Calculated properties

According to r²SCAN with independent particles and HSE06's gap, where absorption reaches 1 per μm, CdIn2S4 (cadmium indium sulfide) (space group Fd-3m) (at the r2SCAN geometry) (remark: by direct transitions alone, 0.34 eV above the indirect gap) has a calculated optical gap of 2.55 eV. Experimentally, CdIn2S4 (Fd-3m) has a band gap of 2.3 eV (thiospinel, powder, UV-vis/NIR diffuse reflectance). At the PBE+D3 level, o-LuFeO3 shows a calculated Eg^dir of 0.55 eV. When it is measured, the optical gap is 2.06 eV (orthorhombic perovskite, powder, direct-transition Tauc fit, UV-vis absorbance). At the HSE06+D3 level, hcp Tc (space group P63/mmc) shows a θD of 485 K. In experiments on it, the Debye temperature is 411 K (A3). According to PBE0, geikielite (magnesium metatitanate) (at the r2SCAN geometry) has a calculated Eg^dir of 6.10 eV. As measured, MgTiO3 (R-3) has a band gap of 3.7 eV (geikielite). At the revPBE+D3 level, L12 CoPt3 shows a single-crystal elastic constant C33 of 374 GPa, a single-crystal elastic constant C44 of 141 GPa and a single-crystal elastic constant C66 of 141 GPa. Experiment gives it a C44 of 102 GPa (L12 ordered (Cu3Au type), single crystal, 300 K, inelastic neutron scattering). According to r²SCAN+D3, Ba5(BO3)3F (space group Pnma) has a volume of 16 Å³/atom. When it is measured, the volume is 16.12 Å³/atom (293 K, diffraction). At the HSEsol level, cubic Laves phase HoPt2 shows an a-axis length of 7.540 Å. In the lab, it shows a = 7.591 Å (diffraction). At the GGA-PBE level, scheelite-type LLF shows a volume of 12 Å³/atom. At the GGA-PBE level, Ba3Tb2P4S16 (space group Pbcn) shows an a-axis length of 19.420 Å, a cell parameter along the b axis of 10.441 Å and a c-axis lattice parameter of 12.808 Å. In the lab, it shows a = 19.113, b = 10.261, c = 12.616 Å (293 K, diffraction, on the paper's own axes). At the GGA-PBE level, BaHgSe2 (space group Pmc21) shows an a-axis length of 4.439 Å, a cell parameter along the b axis of 15.126 Å and a c-axis lattice parameter of 7.720 Å. Measurements on it find a = 4.358, b = 14.881, c = 7.59 Å (153 K, diffraction, on the paper's own axes). At the optB88-vdW level, Pd2TiIn (space group Fm-3m) shows an a-axis length of 6.442 Å. Experiment gives it a = 6.365 Å. According to r²SCAN, cubic strontium chloride has a static dielectric constant ε0 of 7. Measurements on it find a static permittivity of 9.19 (298 K). At the PBE0 level, Mn2ZnAs2 (space group P-3m1) shows a formation enthalpy of -0.4 eV per atom. According to PBE+D3, BaCuTeF (space group P4/nmm) has a formation enthalpy of -1.9 eV per atom. According to optB88-vdW, BaCuSF (barium copper sulfur fluoride) (space group P4/nmm) has a volume of 19 Å³/atom. At the r²SCAN0 level, PbCrO4 (lead chromate) (space group P21/c) shows a calculated Eg^dir of 4.01 eV. Experimentally, it has a band gap of 2.3 eV (monazite, monoclinic P21/n, optical absorption). According to BEEF-vdW, β-manganese(II) sulfide (space group F-43m) has an a-axis length of 5.567 Å. In experiments on it, a = 5.6 Å (sphalerite, 298 K). According to HSE, spinel cadmium indate (space group Fd-3m) has a calculated Eg^dir of 2.62 eV. According to rev-vdW-DF2, CdCl2-type nickel(II) chloride has an a-axis length of 3.457 Å and a c-axis lattice parameter of 16.950 Å. In the lab, it shows a = 3.483, c = 17.4 Å (diffraction). According to rVV10, orthorhombic yttrium trifluoride (space group Pnma) has an a-axis length of 6.402 Å, a cell parameter along the b axis of 6.921 Å and a c-axis lattice parameter of 4.424 Å. Experimentally, it has a = 6.367, b = 6.858, c = 4.393 Å (orthorhombic beta-YF3 type, 293 K, Pnma setting, X-ray diffraction, on the paper's own axes). According to r²SCAN+D4, Li2GeO3 (lithium metagermanate) (space group Cmc21) has a volume of 10 Å³/atom. When it is measured, the volume is 10.66 Å³/atom (diffraction). At the B3LYP level, monoclinic TaNi3 shows a volume of 12 Å³/atom. In the lab, TaNi3 (Pmmn) shows a volume of 12.34 Å³/atom (diffraction). According to G0W0@r²SCAN, Ga2SnGeS6 (space group Fdd2) (lattice parameters and atomic positions from r2SCAN+rVV10) has a calculated Eg^dir of 2.56 eV. According to PBE+D3, L21 Ru2VGe (remark: in its own antiferromagnetic order) has a net magnetization of 0.0 μB per atom. According to r²SCANh, cubic BaF2 (space group Fm-3m) has a single-crystal elastic constant C33 of 95.4 GPa, a single-crystal elastic constant C44 of 26.6 GPa and a single-crystal elastic constant C66 of 26.6 GPa. As measured, it has a C44 of 25.68 GPa (single crystal, 298 K). At the r²SCANh level, LiNb3O8 (lithium triniobate) (space group P21/c) shows a static dielectric constant ε0 of 34. When LiNb3O8 (P21/c) is measured, the static permittivity is 34. According to G0W0@r²SCAN, Li2In2SiSe6 (space group Cc) (lattice parameters and atomic positions from r2SCAN+rVV10) has a calculated Eg of 3.0 eV. In the lab, Li2In2SiSe6 (Cc) shows an optical gap of 2.54 eV (at an unstated temperature). At the PBE+D3 level, LiBa4Ga5Se12 (space group P-421c) shows a formation enthalpy of -1.2 eV per atom. According to HSE, Cs2SnI6 (space group Fm-3m) has a calculated Eg^dir of 1.17 eV. At the RPBE level, RbSc(SeO3)2 (space group P63mc) shows a calculated Eg^dir of 4.11 eV. Experiment gives it an optical gap of 4.9 eV (298 K, UV-vis diffuse reflectance). According to GGA-PBEsol, cubic perovskite TlMnCl3 (space group Pm-3m) has an isotropic modulus of rigidity of 18.9 GPa, a Young's modulus (isotropic average) of 49.0 GPa, a Poisson's ratio of a randomly oriented polycrystal of 0.298, a single-crystal elastic constant C11 of 68.9 GPa, a single-crystal elastic constant C12 of 26.2 GPa and a single-crystal elastic constant C13 of 26.2 GPa. According to r²SCAN0, DyVO4 (space group I41/amd) has a bulk elastic modulus of 152 GPa. In experiments on it, the bulk modulus is 140 GPa (from the elastic constants).